Calculated properties

In the lab, InGaO3 (P63/mmc) shows a volume of 11.42 Å³/atom (diffraction). When monoclinic InGaO3 is calculated with PBE, the atomic volume is 13 A^3/atom.
Experiment gives FeF2 (amorphous) a saturation moment per atom of 1.3 μB (film, approximate; saturated at high field, below 21 K, magnetization). When rutile iron(II) fluoride [P4_2/mnm] (+2% biaxial strain in the (001) plane, other dimensions held) is calculated with WC, the net spin moment is 0.0 μB/atom.